Ba8Bi5Se (I-4), neutral Ba vacancy (9-fold site), 28-atom cell; DFT-HSE06; D(E) averaged from about 0.4 eV below to about 0.4 eV above EF: 0.602 states/eV per atom
MgCu2P2O8 (C2), neutral Cu vacancy (site 1 of 2), 52-atom cell; r2SCAN+D3(BJ); total spin moment ms of the cell: 7 μ_B; max. atomic spin moment ms: 0.841 μ_B
SrCuSeF (P4/nmm), antimony substituting for selenium, 1 in 8; r2SCAN+D3(BJ); computed widest DOS gap near the Fermi level EF: 1.537 eV; computed HOMO-LUMO gap: 0.000 eV [measured: SrCuSeF (P4/nmm): optical gap = 2.8 eV (at an unstated temperature, by optical transmission, on a film)]
HfTiNi₂ (P2₁/m); DFT-r2SCAN; V/N: 14.8 Å3/atom
AmOCl (P4/nmm), neutral Li interstitial, 24-atom cell; LDA+U (remark: doubtful); D(E) averaged from about 0.4 eV below to about 0.4 eV above EF: 0.264 states/eV per atom; DOS spin polarization near EF: 100 %
ScMnF5 (C2/c), In substituting for Mn, 1 in 4; TASK; total spin moment ms of the cell: 16 μ_B; max. atomic spin moment ms: 4.706 μ_B
InGaS2 (P21/m), (100) surface, 12.7 Å film; DFT (LDA); ionization energy: 5.30 eV
RhBi₂ (P2₁/c), (010) facet, 13.6 Å film; r2SCAN+SOC (remark: doubtful: it includes the strain energy of another functional's geometry); E_surf: 0.73 J m⁻²
ScZr₄In (C2/m), hafnium substituting for scandium, 1 in 6; DFT-PBEsol; D(E) averaged from about 0.4 eV below to about 0.4 eV above EF: 1.178 states/eV per atom
AgZn₂GaO₄ (I-42m), (100) facet, 7.2 Å film; DFT-HSE06; computed lowest direct band-gap energy E_dir: 2.168 eV
Ga₄Se₃S (Cm); rVV10; Voigt–Reuss–Hill shear modulus: 18.46 GPa; isotropic Young's modulus in the Voigt–Reuss–Hill (VRH) scheme: 46.46 GPa; ΔH_mix relative to GaSe (R3m) and GaS (R3m): 5.392 meV per atom; Poisson's ratio (Voigt–Reuss–Hill average): 0.258
YScIn₂N₄ (I-4m2), (100) facet, 11.8 Å film; PET-OMAD-S (machine-learned potential); E_surf: 0.92 J m⁻²
Zr4CSb2As, (11-20) film, about 7 Å thick, with Sn for the outermost Sb; HSE03; computed band gap: 0.00 eV
Cd₂Si₂P₃As (C2); DFT-PBEsol; conduction-band effective mass: 0.33 m_0
MgCd3S2Se2 (R3m); HSE03; computed band gap: 1.65 eV
InGaAl2P2Sb2 (Cm); DFT-PBEsol; V/N: 25.6 Å3/atom
Ta₃AgAu (I4mm); EAM (force field) (remark: doubtful: it relaxed to a cell whose proportions differ from the given one's by over 8%); bulk modulus: 147 GPa
Na₂AgCl₃ (I4/mmm); DFT-PBEsol; conduction-band effective mass: 0.37 m_0
Zr₂S₃Se (Pmn2₁); HSEsol; computed lowest direct band-gap energy E_dir: 1.538 eV
Y₂CI₂ (R-3m), silicon substituting for carbon, 1 in 7; mBEEF (remark: doubtful: it includes the strain energy of another functional's geometry); substitutional energy: -0.24 eV
VTeI (P21/m), sheet, 2 layers; rev-vdW-DF2; net magnetization: 0.67 μ_B/atom
Ba₂AuCu (Amm2), neutral gold vacancy, 24-atom cell; vdW-DF3-opt2; D(E) averaged from about 0.4 eV below to about 0.4 eV above EF: 0.771 states/eV per atom
W₃Au (Fm-3m); DFT-PBEsol; formation energy per atom: 0.55 eV atom⁻¹
titania-II (Pbcn), lutetium substituting for titanium, 1 in 16; DFT-r2SCAN (remark: doubtful: the moment doesn't fit the electron count, so bands are partly filled on this k-mesh); total spin moment ms of the cell: 0.847 μ_B; max. atomic spin moment ms: 0.071 μ_B